{"compound": "Mo3Ag", "space_group": "Pm-3m, No. 221", "system": "in the unit cell of Mo3Ni", "method": "PBEsol", "mean NN distance [Å]": 2.709, "avg. NN distance at the Ag site (12 neighbors) [Å]": 2.709}
{"compound": "InAlN2", "space_group": "P3m1, No. 156", "method": "PBEsol", "E_f [eV atom⁻¹]": -0.7}
{"compound": "perovskite KTaO3", "system": "(001) biaxial strain, ε∥ = +2%, ε⊥ = 0", "experiment": "unstrained KTaO3 (Pm-3m): smallest direct gap 4.15 eV (295 K, spectroscopic ellipsometry)", "method": "GW (G0W0@PBE)", "computed minimum direct band gap [eV]": 3.926}
{"compound": "ScLiS2", "space_group": "P3m1, No. 156", "method": "r2SCAN", "V/N [Å3/atom]": 20}